Simulation summary

## Ba2SnS4 (P21/m)
r²SCAN+SOC results
volume: 30.1 Å³/atom
experiment: Ba2SnS4 (Pna21): volume 29.54 Å³/atom (diffraction)